DFT results

rev-vdW-DF2 run on Hf3TiSe8 in R-3m finished: R at 589 nm = 38.09 %, 589 nm refractive index = 2.463, absorption index k at 589 nm = 1.980, 193 nm refractive index = 1.928, absorption index k at 193 nm = 1.853
r²SCAN run on Mg2SbN3 in C2/c finished: isotropic shear modulus μ (Hill approximation) = 72.11 GPa, isotropic Young's modulus in the Voigt–Reuss–Hill (VRH) scheme = 184.0 GPa, Poisson's ratio (Voigt–Reuss–Hill average) = 0.276, longitudinal wave velocity of the polycrystalline aggregate = 7.079 km s⁻¹, polycrystalline transverse sound velocity = 3.941 km s⁻¹
HSE06 run on Eu2O3 in P-3m1, on the lattice of Lu2O3 finished: magnetic moment = 2.4 μB per atom
HSE06 run on orthorhombic perovskite CdTiO3 in Pnma, +0.8% uniaxial strain along [001] finished: theoretical E_g = 3.7 eV; vs lab value: unstrained CdTiO3 (Pnma): band gap 2.8 eV (powder, diffuse reflectance)
HSE06 run on BSb in P42/mnm finished: theoretical E_g = 1.2 eV
LDA run on C10H6O6 in C2/c, at 6 GPa finished: theoretical smallest valence-to-conduction band gap at the same k-point = 2.005 eV
HSE06 run on Ti2RuNi2Al5 in P4/mmm finished: theoretical E_g = 0.0 eV
r²SCAN run on Sr2CuO3 in Immm finished: theoretical E_g = 0.0 eV; vs lab value: band gap 1.5 eV (single-chain cuprate)
LDA run on KTaO3 in Pm-3m, +0.75% shear strain between [110] and [001] finished: strain energy = 0.226 meV/atom, shear stress τ = 0.789 GPa
PBEsol run on UReB3 in P63/mmc, +3.6% biaxial strain in the (0001) plane, other dimensions held (remark: without LO-TO splitting) finished: highest phonon wavenumber at q = 0 (without LO–TO splitting) = 849 cm-1
r²SCAN run on Pd3Sn4 in C2/m finished: average volume per atom = 21 Å3/atom
PBEsol run on V4Ga2GeC in P-3m1 finished: average volume per atom = 13 Å3/atom